| Compound | Space group | System | Method | Average volume per atom [Å3/atom] | lab value |
|---|---|---|---|---|---|
| Au4Zn | I4/mmm | - | GGA-PBEsol | 16.3 | - |
| 1T-hafnium disulfide | - | uniaxial strain ε = -4.5% along [11-20] | BEEF-vdW | 23.4 | - |
| HgScAu2Si2 | P-6m2 | - | vdW-DF-cx | 18.1 | - |
| ordered Sn0.5Ge0.25Si0.25 | Pmm2 | P = 1 GPa | GFN1-xTB (tight binding) | 27.2 | - |
| ZnIn2TiO6 | R3 | uniaxial strain ε = -3% along [0001] | r²SCAN | 11.4 | - |
| Sc2Ti2SiGe | Imma | - | GGA-PBEsol | 17.8 | - |
| beta-bismuth tetratitanate | - | uniaxial strain ε = +0.5% along [010] | HSE06 | 12.1 | unstrained Bi2Ti4O11 (C2/m): volume 12.24 Å³/atom (diffraction) |
| ordered Zr0.75Ti0.25 | Pm-3m | - | GGA-PBEsol | 20.9 | - |
| Ag2AlAsS4 | P1 | +2.4% biaxial strain parallel to (001) | PET-MAD-S 1.6 (machine-learned potential) | 22.5 | - |
| BaIr2As2 | I4/mmm | - | PET-MAD-S 1.6 (machine-learned potential) | 21.4 | - |
| CrN2 | P-6m2 | - | BEEF-vdW | 8.0 | - |
| Ti2In2N | R-3m | - | AM05 | 16.1 | - |